Simulation summary

high-temperature clinoenstatite (MgSiO3) [C2/c] by PBE → E_f -2.83 eV atom⁻¹ [experiment: MgSiO3 (enstatite (orthorhombic), Pbca): formation enthalpy = -1546.8 kJ/mol (298.15 K)]
Mn2Cl3Br3, sheet by PBE → net magnetization 1.00 μB/atom
Ta2Nb2ZrMoN6 [P-6, hexagonal] by PBE → electronic DOS in a window of about ±0.4 eV centered on the Fermi energy 0.151 states/eV per atom
KBBF (KBe2BO3F2) [R32], -1.5% biaxial strain in the (0001) plane by PBE0@PBE → calculated band gap 8.48 eV [experiment: unstrained KBe2BO3F2 (R32): optical gap = 8.43 eV (UV absorption edge)]
HfGeO4 [I-4m2] by PET-OMat-S (machine-learned potential) → frequency of the lowest Γ-point optical mode (negative values denote imaginary frequencies) 134.4 cm-1
La3Ti2N3O4 [I-4m2, tetragonal], -2% axial strain in the [110] direction by PBE → hole conductivity effective mass (directional harmonic mean) 0.635 mₑ, energy difference ΔE with respect to the unstrained lattice 4.114 meV per atom, longitudinal stress in uniaxial tension (+) or compression (−) -4.800 GPa
ordered YGa0.5In0.5N2 [R3m, rhombohedral], lattice parameters set to Y2ScInN4 values by PBE → hole conductivity effective mass (directional harmonic mean) 0.627 mₑ
LaBi2O4Br [P4/mmm, tetragonal] by MACE-MPA-0 (machine-learned potential) → volume 19.0 Å³ per atom
zinc-blende GaAs [F-43m], +1.5% shear strain between [110] and [001] by PBE+D3 (remark: doubtful: the gap is so narrow that the bands may be inverted) → electron band mass 0.02 mₑ [experiment: unstrained GaAs (F-43m): electron mass = 0.067 m_e (bulk)]
ordered Cd0.5Zn0.5Te [P3m1, trigonal] by r2SCAN → volume 31.6 Å³ per atom
Pt3Cd3Ga2 [Pmm2, orthorhombic], +1.6% axial strain in the [001] direction by PBE → volume 18.6 Å³ per atom
HfSn3S8 [R-3m, rhombohedral] by r2SCAN (remark: without LO-TO splitting) → highest Γ-point phonon frequency 337 cm-1